Simulation summary

Na2PdC2 (P-3m1) was studied in DFT (r2SCAN), where its volume equals 17.9 Å³ per atom.
tin dioxide (SnO2) (P3221) was studied in DFT-PBE, where its volume equals 18.3 Å³ per atom. Measurements on SnO2 (P42/mnm) find a volume of 11.91 Å³/atom (diffraction).
Within DFT-PBEsol, zinc oxide (ZnO) (F-43m) is found to have a volume of 11.8 Å³ per atom. When ZnO (P63mc) is measured, the volume is 11.90 Å³/atom (293 K, diffraction).
Li2Ag (P6/mmm) was studied in DFT-PBE, where its volume equals 16.4 Å³ per atom.
Cu2O (Pn-3m) (+2% uniaxial strain along [111]) was studied in DFT-PBEsol, where its volume equals 12.6 Å³ per atom. Measurements on unstrained Cu2O (Pn-3m) find a volume of 12.97 Å³/atom (diffraction).
InTe2 (P-3m1) (-1% biaxial strain in the (001) plane) was studied in PET-MAD-S 1.6 (machine-learned potential), where its volume equals 30.4 Å³ per atom.
Within MACE-MPA-0 (machine-learned potential), Mg7ZnO8 (Cmmm) is found to have a volume of 9.7 Å³ per atom.
Fe9Ga2Si (I4/mmm) was studied in DFT-PBE, where its volume equals 11.8 Å³ per atom.